Simulation summary

EV93 predicts that a neutral Sn vacancy (V_Sn) in ScNiSn (space group P-62m) (27 atoms per supercell) has a density of states within about 0.4 eV of the Fermi level of 0.513 states/eV per atom.
HSE06 hybrid DFT gives wolframite-type GaTaO4 a lattice constant a of 4.596 Å, a lattice constant b of 5.572 Å and a lattice constant c of 4.963 Å. Experiment gives it a = 4.593, b = 5.569, c = 4.965 Å (298 K, synchrotron powder XRD, on the paper's own axes).
HSEsol predicts that the (110) surface of Ba2Sr6Ca (space group C2/m) (10.8 Å film) has a work function of 2.37 eV.
r2SCAN meta-GGA predicts that P incorporated on the N sublattice (P_N) in NiCN2 (space group Cmcm) (on 1 of 16 sublattice sites) has a substitution energy of 2.11 eV.
DFT (PBEsol) gives In incorporated on the Si sublattice (In_Si) in Ta2Si (space group I4/mcm) (on 1 of 8 sublattice sites) a substitution energy of 3.30 eV.
WC gives CuIn5 (space group I4/mcm) a calculated band gap of 0.00 eV.
r2SCAN meta-GGA gives the (100) surface of SrMnSi (space group P4/nmm) (7.9 Å film) a density of states within about 0.2 eV of the Fermi level of 0.584 states/eV per atom, a spin polarisation near the Fermi level of -5.77 % and a largest spin moment on one atom of 2.937 μB.
HSE06+D3(BJ) gives a neutral Se vacancy (V_Se) (site 2 of 9) in Pt5Se9Te (space group P3m1) (60-atom supercell, referenced to the pure elements) (remark: doubtful: it includes the strain energy of another functional's geometry) a formation energy of 2.66 eV.
DD-r²SCANH predicts that ScTlIn2Cl6 (space group R3) has a calculated widest gap near the Fermi level of 4.903 eV and a calculated gap between filled and empty levels of 4.903 eV.
v2-sregTM predicts that the (100) surface of Y3CBi (space group P4/mbm) (10.3 Å film) has a work function of 2.95 eV.
MACE-MPA-0 (machine-learned potential) predicts that BaIr2Ga5 (space group C2/m) has a volume of 21.0 Å³/atom.
WC predicts that the (110) surface of CsCl-type LaAg (space group Pm-3m) (10.6 Å film) has a density of states within about 0.2 eV of the Fermi level of 1.168 states/eV per atom.
HSE06 hybrid DFT gives the (0 1 0) surface of NbRuP (space group Pnma) (d_slab = 5.6 Å) a density of states within about 0.2 eV of the Fermi level of 0.373 states/eV per atom.
DFT (PBEsol) gives Mn4CuS8 (space group F-43m) (remark: not the ground state) a lowest optical phonon at the zone centre (negative if imaginary) of -195.1 cm⁻¹.
DFT (PBEsol) gives Ta2IrNiSi4 (space group Pm) a density of states within about 0.4 eV of the Fermi level of 0.346 states/eV per atom.
DFT (PBEsol) predicts that Be2CdSe3 (space group Fdd2) has a hole mass (harmonic mean over directions) of 0.383 m_e.
DFT (PBEsol) predicts that the (0 0 1) surface of Nb2O2F3 (space group C2/c) (d_slab = 13.4 Å) has a surface energy of 0.97 J/m2.
DFT (PBEsol) gives the (1 0 0) surface of TiPd3 (space group I4/mmm) (d_slab = 7.7 Å) a work function of 4.60 eV.
r²SCAN+D3(BJ)-ATM gives the (11-20) surface of BaZrNb2O8 (space group P-3m1) (8.8 Å film) a surface energy of 2.31 J/m2.
MS0 gives a (10-10) film of YCuPb (about 8 Å thick, with Au for the outermost Cu) a work function of 4.73 eV.
AM05 predicts that Ag incorporated on the Al sublattice (Ag_Al) in Ti2AlN (space group P6_3/mmc) (Ag doping level: 12.5%) has a density of states within about 0.4 eV of the Fermi level of 0.462 states/eV per atom.
rVV10 predicts that BiSb3Se4Cl4 (space group Cm) has a mean distance from Sb to its 6 nearest neighbours of 2.900 Å and a mean distance from Bi to its 6 nearest neighbours of 2.898 Å.
r2SCAN meta-GGA gives Pb incorporated on the As sublattice (Pb_As) in ScPd4As2 (space group P4_2/mnm) (on 1 of 8 sublattice sites) a lattice constant a of 7.682 Å, a lattice constant c of 4.047 Å, a mean distance from the doped site to its 6 nearest neighbours of 2.717 Å and a change in volume per atom of 2.454 %.
r2SCAN meta-GGA predicts that SrPdCuGe2 (space group I-4m2) has a density of states within about 0.2 eV of the Fermi level of 0.452 states/eV per atom.